Computed values

formula; space group; system; experiment; theory; remark; highest zone-center phonon [cm⁻¹]
Ni2AuTe6; P-31m; -; -; GGA-PBEsol; without LO-TO splitting; 216
Ga2Al2AsSb3; C2; -; -; GGA-PBEsol; without LO-TO splitting; 330
intermetallic Pt2CuAgGa4; No. 6; -; -; GGA-PBEsol; without LO-TO splitting; 241
Pb3Sn3S4Se2; No. 156; -; -; GGA-PBEsol; without LO-TO splitting; 231
intermetallic CuZr; No. 221; +3% [111] uniaxial strain; -; GGA-PBEsol; without LO-TO splitting; 166
barium lanthanum tantalum oxide Ba2LaTaO6; No. 25; -; -; GGA-PBEsol; without LO-TO splitting; 781
scandium manganese iron carbide ScMnFe2C; No. 123; -; -; PET-OMat-S (machine-learned potential); without LO-TO splitting; 632
AgSbSe; No. 62; -; -; GGA-PBEsol; without LO-TO splitting; 223
Pb5S2SeTe2; No. 107; -; -; MACE-MPA-0 (machine-learned potential); without LO-TO splitting; 238
intermetallic CoCu6; No. 166; -; -; MACE-MPA-0 (machine-learned potential); without LO-TO splitting; 231
intermetallic FePt4Zn; No. 123; -; -; GGA-PBEsol; without LO-TO splitting; 259
cesium magnesium tin telluride Cs2MgSnTe4; No. 121; -; -; r²SCAN; without LO-TO splitting; 248
BaZnGe2O6; No. 148; -; -; GGA-PBEsol; without LO-TO splitting; 627
intermetallic V9Re4; No. 166; -; -; PET-OMat-S (machine-learned potential); without LO-TO splitting; 425
intermetallic CoAu2Ga2; No. 156; -; -; GGA-PBEsol; without LO-TO splitting; 239
cesium lithium palladium hydride Cs3LiPd2H4; No. 38; -; -; r²SCAN; without LO-TO splitting; 1748
TaNi2Mo8; C2/m; -; -; SevenNet-l3i5 (machine-learned potential); without LO-TO splitting; 214
molybdenum ruthenium germanide Mo5RuGe2; No. 115; -; -; MACE-MPA-0 (machine-learned potential); without LO-TO splitting; 254
La2In2O4I3Br; No. 107; -; -; MACE-MPA-0+D3(BJ) (machine-learned potential); without LO-TO splitting; 536
ZrB12 (zirconium dodecaboride); No. 225; biaxially strained by +1.2% in the (111) plane; unstrained ZrB12 (Fm-3m): highest zone-centre phonon 1090 cm⁻¹ (single crystal, polarised Raman scattering); HSE; without LO-TO splitting; 1101
intermetallic Nb2GaAl3; No. 166; -; -; HSE; without LO-TO splitting; 539
Na2AlBSe4; No. 82; -; -; SevenNet-l3i5 (machine-learned potential); without LO-TO splitting; 598
TiTaCo3Ni; R3m; -; -; PET-OMat-S (machine-learned potential); without LO-TO splitting; 377
nickel tin phosphide NiSn2P3; No. 8; -; -; PET-OMat-S (machine-learned potential); without LO-TO splitting; 362
chromium nickel gallium carbide Cr4NiGaC2; No. 187; -; -; SevenNet-0 (machine-learned potential); without LO-TO splitting; 606
AgHgCdSiS4; No. 82; -; -; MACE-MPA-0 (machine-learned potential); "doubtful: it relaxed to a cell whose proportions differ from the given one's by over 8%; without LO-TO splitting"; 425
Ti3Mo; Imma; -; -; PET-MAD-S 1.6 (machine-learned potential); "doubtful: it relaxed to a cell whose proportions differ from the given one's by over 8%; without LO-TO splitting"; 277
Sr5CaO6; C2/m; -; -; rigid-ion Morse (force field); without LO-TO splitting; 479
Ga8N4As3Sb; No. 156; -; -; PET-OMAD-S (machine-learned potential); without LO-TO splitting; 602
cobalt copper phosphide CoCuP; No. 216; -; -; optPBE-vdW; without LO-TO splitting; 332
SrCaHf2O6; Pmn21; -; -; SevenNet-0 (machine-learned potential); without LO-TO splitting; 767
intermetallic Co4PdNi; No. 8; -; -; MACE-MPA-0 (machine-learned potential); without LO-TO splitting; 245